Compound, Space group, System, expt., Functional, Remark, Volume [Å³/atom]
BaMgGa₃, #22, -, -, DFT-PBEsol, -, 23
silica (SiO₂), #5, -, SiO2 (P3221): volume 12.55 Å³/atom (diffraction), non-SCC DFTB (tight binding), -, 16
BaCuSn₃, #107, -, -, DFT-PBEsol, -, 26
scheelite-type scandium vanadate, -, +0.75% equibiaxial strain in (001), unstrained ScVO4 (I41/amd): volume 11.72 Å³/atom (diffraction), SevenNet-0+D3(BJ) (machine-learned potential), -, 11
NdIr2, Fd-3m, -, volume 18.33 Å³/atom (diffraction), hybrid DFT (HSE06), -, 18
molybdenum mononitride (MoN), #194, -1.2% equibiaxial strain in (11-20), unstrained MoN (P63mc): volume 10.01 Å³/atom (diffraction), DFT (r2SCAN), -, 10
ordered Sc₀.₅Al₀.₅N, #156, -, -, rSCAN, -, 12
CrAu3, Pm-3m, -, -, DFT (r2SCAN), not the ground state, 17